Calculations on PtSbTe3 in R-3m, no. 166 with r²SCAN+D4 yield a mean atomic volume of 27.5 Å³ per atom.

With r²SCAN, we obtain for In4RhCa in Pmma, no. 51 a line resistivity at 8 nm linewidth and 300 K (square cross-section, r2SCAN with any spin-orbit coupling correction) of 30.0 μΩ-cm, a Drude relaxation time at 300 K (r2SCAN, with any spin-orbit correction) of 19.9 fs, a r2SCAN Ziman electron-phonon resistivity at 77 K, SOC-corrected where applicable of 3.62 μΩ-cm, a r2SCAN plasma energy including any spin-orbit correction of 3.67 eV, a d ln ρe-ph/dT at T = 300 K (r2SCAN, SOC-corrected where applicable) of 0.347 % per K and a maximum-to-minimum directional resistivity ratio of 2.20.

With HSE, we obtain for SnTi2Ra3O9 in P-3m1, no. 164 a mean atomic volume of 13.5 Å³ per atom.

Calculations on the (100) facet of PbZr6Te in Pm-3, no. 200 with r²SCAN+rVV10 yield a surface formation energy of 1.61 J m-2.

With r²SCAN, we obtain for YNaSi2O in R-3m, no. 166 a net magnetic moment μ of 0.00 μB/atom.

With LDA, we obtain for PdAl2 in Fm-3m a mean atomic volume of 16.6 Å³ per atom.

With r²SCAN+rVV10, we obtain for Tl2SiTe4 in Pnma, no. 62 a net magnetic moment μ of 0.00 μB/atom.

Calculations on Be3SiAs2Te2 in P-4m2, no. 115 (temperature: 300) with r²SCAN yield a c-axis κ_lat at 300 K from first-principles Boltzmann transport (r²SCAN) of 41.49 W m⁻¹ K⁻¹ and an increase in κL from natural abundance to isotopically pure at 300 K in r2SCAN of 35.2 %.

Calculations on BaNaBr3 in Cmcm, no. 63 with r²SCAN yield an electronic part of the relative permittivity at the r²SCAN level of 3.09.

With r²SCAN, we obtain for the (0001) surface of NaHf3Pt3CuSn2Sb2 in R3m (remark: may be polar) a surface formation energy of 0.64 J m-2.

Calculations on Ta2O3Cl3 in Cmmm (gap: HSE06, wavelength: 605, thickness: 500) with an independent-particle absorption spectrum (r²SCAN, shifted to HSE06's gap) yield a theoretical absorption onset relative to the band gap of 2.59 eV, an optical constant n at 605 nm of 2.05 and an optical anisotropy Δn (605 nm) of 0.269.

With perturbation theory (r²SCAN), we obtain for cubic antiperovskite Na3HTe (temperature: 900, bands: hse06, carriers: holes, doping: 19) a high-frequency dielectric constant used as input to AMSET of 4.2.

Calculations on SrCs3SiS4Br in P21/c, no. 14 with HSE yield a theoretical band gap of 3.99 eV.

Calculations on Li2MgSi in F-43m with r²SCAN yield a density of 1.71 g/cm³, a ΔE vs. competing phases of 18 meV atom⁻¹ and a cohesive energy of 2.65 eV per atom.

With r²SCAN, we obtain for GaZnDy in P-6m2, no. 187 a Drude plasma frequency calculated with r2SCAN of 2.39 eV, a r2SCAN resistivity of a square wire of width 8 nm at 300 K of 51.5 μΩ-cm, a phonon-limited resistivity at 77 K from the Ziman formula (r2SCAN) of 3.64 μΩ-cm, a Drude relaxation time at 300 K (r2SCAN) of 39.8 fs, a phonon-limited temperature coefficient of resistivity α (r2SCAN, 300 K) of 0.356 % per K and a r2SCAN electrical resistivity anisotropy ratio (max/min) of 4.04.

Calculations on Sr3BiN in P63/mmc with r²SCAN+rVV10 yield a mean atomic volume of 29.1 Å³ per atom.

With HSE06, on the structure from r²SCAN, of the electrons alone, at long wavelengths, we obtain for RuTiYO6 in P21/m, no. 11 a refractive index n of 2.300 and a n_max − n_min of 0.285.

Calculations on the (201) facet of NiScHo in Pnma, no. 62 (without spin polarization) with r²SCAN yield a vacuum work function of 2.91 eV.

With Boltzmann equation in PET-MAD, on a structure that the potential relaxed and DFT didn't, we obtain for ZnIn2SnP4 in P-42m (temperature: 300) a directionally averaged lattice contribution to the thermal conductivity at 300 K (MLFF + BTE) of 41.13 W m⁻¹ K⁻¹, a largest principal value of the lattice thermal conductivity tensor at 300 K (machine learning interatomic potential, phonon BTE) of 42.53 W m⁻¹ K⁻¹, a Boltzmann-transport lattice thermal conductivity κl along the poorest-conducting direction at 300 K from a machine-learned force field of 40.44 W m⁻¹ K⁻¹, a lattice thermal conductivity anisotropy ratio κ_max/κ_min at 300 K (BTE, machine-learned potential) of 1.05, an orientation-averaged phonon thermal conductivity at 300 K excluding phonon-isotope scattering (BTE with MLIP force constants) of 44.06 W m⁻¹ K⁻¹ and a mean frequency-normalised phonon linewidth at 300 K from MLIP-based Boltzmann transport of 0.38 %.

Calculations on WNb4Ti2Al4Li4O25 in P1, no. 1 with r²SCAN yield a rigidity modulus of 78 GPa and a modulus of elasticity of 203 GPa.

With r²SCANh, we obtain for ordered K0.5Na0.5NbO2F2 in Pnma, no. 62 a mean atomic volume of 14.2 Å³ per atom.

Calculations on HfBaN2 in P4/nmm, no. 129 with HSE yield a HSE06 BTE lattice thermal conductivity κL in the best-conducting direction at 300 K of 7.16 W m⁻¹ K⁻¹.

Calculations on PTO (PbTiO3) in Cmcm, no. 63 with HSE yield a theoretical band gap of 3.08 eV.

With r²SCAN, we obtain for Al2Mo3Ge4 in C222, no. 21 a rigidity modulus of 124 GPa and a modulus of elasticity of 301 GPa.

With Boltzmann equation in r²SCAN+rVV10, we obtain for SnPbS2 in P21/m, no. 11 (temperature: 300) an orientation-averaged phonon thermal conductivity at 300 K from r²SCAN Boltzmann transport calculations of 1.76 W m⁻¹ K⁻¹, a lowest principal lattice thermal conductivity at 300 K from the phonon Boltzmann equation with r2SCAN force constants of 0.88 W m⁻¹ K⁻¹, a r2SCAN Boltzmann-transport lattice thermal conductivity anisotropy (highest/lowest direction) at 300 K of 3.02, a mean fractional phonon linewidth at T = 300 K from r²SCAN Boltzmann transport calculations of 3.46 % and a coherence fraction κC/(κP + κC) at 300 K from r2SCAN BTE calculations of 8.08 %. When SnPbS2 (alloy, Pnma) is measured, the thermal conductivity is 0.4 W/(m K) (95% dense, 295 K, laser flash).

Calculations on Li5Si2B12 in P-1, no. 2 with r²SCAN yield a ΔEf of -0.22 eV per atom.

Calculations on InHfLuN in P63mc, no. 186 with GGA-PBEsol yield a density of 11.44 g/cm³ and a DOS at the Fermi level of 0.22 per eV per atom.

With HSE06+D3, we obtain for HfS3 in P21/m (temperature: 300) a HSE06 BTE lattice thermal conductivity κL in the best-conducting direction at 300 K of 26.23 W m⁻¹ K⁻¹, a mean lattice contribution to the thermal conductivity at 300 K with all elements monoisotopic (Boltzmann equation, HSE06) of 14.24 W m⁻¹ K⁻¹, a relative weight of the four-phonon channel in the scattering of phonons that carry heat, from HSE06-based Boltzmann transport at 300 K of 8.0 %, a κ-weighted median phonon MFP (HSE06, BTE, 300 K) of 81.0 nm, a lattice contribution to the a-axis thermal conductivity at 300 K (HSE06 + BTE) of 13.81 W m⁻¹ K⁻¹ and a b-axis lattice thermal conductivity at 300 K (HSE06, phonon BTE) of 26.23 W m⁻¹ K⁻¹.

Calculations on BeZn3S4 in R3m, no. 160 with r²SCANh yield a theoretical direct band gap of 3.84 eV, a density of 3.78 g/cm³ and a ΔE vs. competing phases of 39 meV atom⁻¹.

Calculations on Zn4CuAg3Ge2Si2Te12 in P1, no. 1 with r²SCAN yield a net magnetic moment μ of 0.00 μB/atom.

With HSEsol, we obtain for CrNbO4 in P-1 a theoretical direct band gap of 3.02 eV, a theoretical Eg^SOC of 2.95 eV, a density of 5.57 g/cm³ and a ΔE vs. competing phases of 15 meV atom⁻¹. Experimentally, CrNbO4 (alloy, P42/mnm) has a band gap of 2.39 eV (UV-vis diffuse reflectance).

Calculations on BeCuO2 in P42/mmc, no. 131 (temperature: 300, mass of: Be, mass: 27.0) with Boltzmann equation in r²SCAN+U, with Be's mass set to 27 (remark: without scattering by spins) yield a r2SCAN+U phonon thermal conductivity in the b direction at 300 K from the Boltzmann transport equation with one element's atomic mass changed of 69.01 W m⁻¹ K⁻¹ and a c-axis lattice thermal conductivity at 300 K from the Boltzmann transport equation in r2SCAN+U with the atomic mass of one element modified of 39.32 W m⁻¹ K⁻¹.